Computed values

In experiments on unstrained Cs2AgBiCl6 (Fm-3m), the optical gap is 2.61 eV (UV-vis absorption). rev-vdW-DF2 gives Cs2AgBiCl6 double perovskite (-0.8% (001) biaxial strain) a calculated band gap of 1.66 eV.
Experimentally, Sr4Ti3O10 (I4/mmm) has a band gap of 3.39 eV (film, 49.3 nm, in the basal plane, ellipsometry and reflectivity). PBEsol predicts that Sr4Ti3O10 (I4/mmm) (+1% biaxial strain in the (001) plane, other dimensions held) has a calculated band gap of 1.82 eV.
HSE06 gives rhombohedral In8PAs5Sb2 (R3m) a calculated band gap of 0.00 eV.
DD-RSH-CAM predicts that tetragonal ScGaAlN3 (I4mm) (P = 4 GPa) has a calculated band gap of 2.16 eV.